According to PBEsol, monoclinic Mg2La3C (P2/m, no. 10) has a volume per atom of 27.0 Å³/atom. According to r2SCAN, WC-type ZrSe (P-6m2, no. 187) has a volume per atom of 20.1 Å³/atom. According to r2SCAN, Ti4SnC2Se (P-6m2) has a volume per atom of 14.2 Å³/atom. According to MS0, TaPt2Al5 (Fmmm) has a volume per atom of 15.0 Å³/atom. According to PBEsol, tetragonal Ni2InBi3 (P4_2/mcm, no. 132) has a volume per atom of 22.5 Å³/atom. According to rVV10, triclinic cobalt(II) hexafluoroantimonate (P-1, no. 2) has a volume per atom of 13.4 Å³/atom. At the PBEsol level, rhombohedral Rh3Ga2S2 (R-3m, no. 166) shows a volume per atom of 15.6 Å³/atom. At the PBEsol level, tetragonal Ni3InAl2 (P4/mmm, no. 123) shows a volume per atom of 12.8 Å³/atom. At the r2SCAN level, Sc10Sb3As5Se2 (Pm) shows a volume per atom of 22.0 Å³/atom. According to r²SCAN+D3(BJ), rhombohedral CaPS3 (R-3, no. 148) has a volume per atom of 23.5 Å³/atom. According to HSE06, Sc4TaS2 (Cmcm) has a volume per atom of 20.3 Å³/atom. At the PET-OMat-S (machine-learned potential) level, tetragonal VGeO4 (I4_1md, no. 109) shows a volume per atom of 10.0 Å³/atom. According to r2SCAN, monoclinic AuTe2Cl (Cm, no. 8) has a volume per atom of 29.0 Å³/atom. Experiment gives AuTe2Cl (Cmcm) a volume of 26.16 Å³/atom (diffraction). According to PBEsol, rhombohedral Sc4PtNi2Au (R-3m, no. 166) has a volume per atom of 16.8 Å³/atom. At the EAM (force field) level, orthorhombic W5Ta2Mo2 (Immm, no. 71) shows a volume per atom of 16.2 Å³/atom. At the PBEsol level, tetragonal Ta4CrMn (P4/mmm, no. 123) shows a volume per atom of 15.4 Å³/atom.